DFT-HSE06 predicts that Cu2CdSnTe4 [I-42m] (+3% uniaxial strain along [100], other dimensions held) has a computed smallest direct gap of 0.555 eV. DFT-HSE06 gives Cd3STe2 [Imm2] (-2% biaxial strain parallel to (001)) a computed smallest direct gap of 1.095 eV. DFT-HSE06 predicts that GaInB2As4 [P1] (+1.5% biaxial strain parallel to (001)) has a computed smallest direct gap of 0.770 eV. DFT-r2SCAN predicts that Sn4LiNaCl10 [I422] (at 4 gigapascals) has a computed smallest direct gap of 3.098 eV. vdW-DF-C09 gives La3AsOS2 [C2/m] a computed smallest direct gap of 0.289 eV. DFT-PBEsol predicts that BaSb2O6 [P-31m] has a computed smallest direct gap of 3.178 eV. DFT-HSE06 gives Cu2Mg2Ba3Sb4 [P-3m1] a computed smallest direct gap of 1.256 eV and a hole mass (harmonic mean over directions) of 0.165 m_e. DFT-HSE06 gives K2UO4 [Cmmm] a computed smallest direct gap of 4.069 eV. revM11 gives SrN6 [P21/m] (uniaxially strained by +0.5% along [100]) a computed smallest direct gap of 10.35 eV and a median energy of the optical transitions of 12.67 eV. DD-r2SCANH predicts that CS2 [R-3c] (at 1 GPa) has a computed smallest direct gap of 5.181 eV and a median energy of the optical transitions of 6.777 eV. TASK predicts that C12H8AgN5O3 [C2] (at 4 gigapascals) has a computed smallest direct gap of 1.829 eV. DFT-HSE06 predicts that Mg2AlSbN4 [Pmn21] (+1.5% uniaxial strain along [001]) has a computed smallest direct gap of 3.080 eV, a hole mass (harmonic mean over directions) of 1.266 m_e, an energy relative to the unstrained cell of 1.865 meV/atom and a uniaxial stress, positive in tension of 3.375 GPa. B1WC gives MoLi6O6 [R-3] a computed smallest direct gap of 4.223 eV. DFT-HSE06 predicts that NbBiO4 [P-1] (+1% biaxial strain in (010), no Poisson relaxation) has a computed smallest direct gap of 3.924 eV. Measurements on unstrained NbBiO4 (P-1) find a band gap of 3.36 eV (powder, diffuse reflectance). HSEsol gives SnMg4Te4Se [Cm] a computed smallest direct gap of 2.098 eV. DFT-HSE06 gives WHgO4 [C2/c] a computed smallest direct gap of 4.178 eV. DD-RSH-CAM predicts that BiCsS2 [R3m] (constrained to the RbBiS2 lattice) has a computed smallest direct gap of 2.241 eV. Experimentally, unstrained BiCsS2 (β, CsSbS2 type, P21/c) has a band gap of 1.43 eV. N12-SX predicts that ZrPbO3 [R-3] (uniaxially strained by +1.5% along [0001]) has a computed smallest direct gap of 4.889 eV. DFT-HSE06 gives PbTlIBr2 [Cmc21] a computed smallest direct gap of 3.317 eV. HSEsol predicts that Al7As3Sb4 [R3] (constrained to the Ga7As3Sb4 lattice) has a computed smallest direct gap of 2.276 eV. HSE03 predicts that Hf2La2O5Se2 [I4/mmm] (+0.75% biaxial strain parallel to (001)) has a computed smallest direct gap of 2.672 eV. HSE06@PBE gives SnPbTe2 [Amm2] a computed smallest direct gap of 1.045 eV. DFT-HSE06 predicts that MgCN2 [R-3m] (-3% uniaxial strain along [0001]) has a computed smallest direct gap of 5.712 eV, a hole mass (harmonic mean over directions) of 1.100 m_e, an energy relative to the unstrained cell of 11.02 meV/atom and a uniaxial stress, positive in tension of -10.56 GPa. DFT-HSE06 predicts that Ga3Fe [P42/mnm] has a computed smallest direct gap of 1.576 eV.